MnPTe3, sheet, +3% biaxial strain in its plane | SevenNet-0 (machine-learned potential) | energy relative to the unstrained cell 8.513 meV/atom | mean in-plane stress, positive in tension 1.078 N/m
ordered In₀.₅Sc₀.₅N [P4̄m2, No. 115] | PBE | mean electron effective mass 0.27 m_e
ScTiO₃ [R3̄c, No. 167] | r²SCAN | density of states within about 0.2 eV of the Fermi level 0.250 states/eV per atom | spin polarisation near the Fermi level 98.69 % | largest spin moment on one atom 0.779 μB
thortveitite-type Mg₂As₂O₇ | PBE+D3(BJ) | calculated band gap 2.9 eV
GeSe, isolated sheet, under an in-plane biaxial strain of +0.5% | HSE06 (remark: doubtful) | electron affinity 3.0 eV
ordered GeS₀.₅Se₀.₅ [P4/mmm, No. 123] | PET-OMat-S (machine-learned potential) (remark: without LO-TO splitting) | highest zone-center phonon frequency 136 cm-1
defect chalcopyrite CdGa₂Se₄ [I4̄, No. 82], -3% biaxial strain in (001), no Poisson relaxation | PBEsol | mean electron effective mass 0.13 m_e; vs measured: unstrained CdGa2Se4 (I-4): electron mass = 0.14 m_e (single crystal, 13 K, analysis of measured exciton spectra)
Ni | PBE | bulk modulus 197 GPa; vs measured: bulk modulus = 190 GPa (polycrystal, 300 K)